CdSe (space group P3_121) by PET-MAD-S 1.6 (machine-learned potential) -> volume 25 Å³ per atom; vs measured: CdSe (P63mc): volume 28.05 Å³/atom (diffraction)
Cs2Mg2PSb (space group P4mm) by M06 -> computed smallest direct gap 2.254 eV
CaLu2Ru (space group P4/mmm) by optB88-vdW (remark: doubtful) -> mean Fermi velocity 2.696 10⁵ m/s
CsNaPdH2 (space group I4mm), +0.75% (001) biaxial strain by r²SCAN -> lattice constant a 3.968 Å, lattice constant c 14.45 Å, density 3.857 g/cm³, mean distance to the nearest neighbour 2.165 Å, shortest distance from H to its first shell of neighbours 1.661 Å, longest distance from H to its first shell of neighbours 1.684 Å
Cs5RbCl2Br4 (space group C2/m) by MACE-MPA-0 (machine-learned potential) -> transverse speed of sound in a polycrystal 1.246 km/s, elastic Debye temperature 115.3 K
CuAgGe2N2O2 (space group Pm) by r²SCAN -> hole mass (harmonic mean over directions) 1.081 m_e, highest zone-centre vibration of the computed cell 900.8 cm⁻¹, energy of mixing from CuGeNO and AgGeNO in the Pmc21 structure -10.96 meV/atom
Y4In3GaSe2 (space group Pm), +1.6% uniaxial strain along [010] by r²SCAN -> density of states within about 0.2 eV of the Fermi level 0.214 states/eV per atom, energy relative to the unstrained cell 1.984 meV/atom, uniaxial stress, positive in tension 1.591 GPa
NaSc2BiO6 (space group R3) by r²SCAN (remark: without LO-TO splitting) -> highest zone-center phonon 658 cm⁻¹
Na2LaBiTe3S (space group Pm) by r²SCAN -> mean electronic relative permittivity 7.764, long-wavelength refractive index (mean over directions) 2.787
GaAl3N3As (space group Pm) by HSE -> volume 13 Å³ per atom
Nb3Ti2Mo (space group Amm2) by r²SCAN -> density 7.567 g/cm³, mean distance to the nearest neighbour 2.741 Å, lattice constant a 4.656 Å, lattice constant b 4.561 Å, lattice constant c 9.723 Å, mean distance from the Ti site to its 8 nearest neighbours 2.838 Å
SrYScTe4 (space group P2/m), +0.8% (001) biaxial strain by DD-RSH-CAM -> computed band gap 1.6 eV
Al5P2As2Bi (space group R3m), -1.5% equibiaxial strain in (0001), other strain components zero by MS0 -> density of states within about 0.2 eV of the Fermi level 0.060 states/eV per atom
CuSc3P2Te2 (space group P-4m2) by r²SCAN (remark: without LO-TO splitting) -> highest zone-center phonon 377 cm⁻¹
MgGaN (space group P4/nmm) by r²SCAN -> density of states within about 0.4 eV of the Fermi level 0.067 states/eV per atom
Pr2Ti2O5S2 (space group I4/mmm) by GGA-PBEsol -> volume 15 Å³ per atom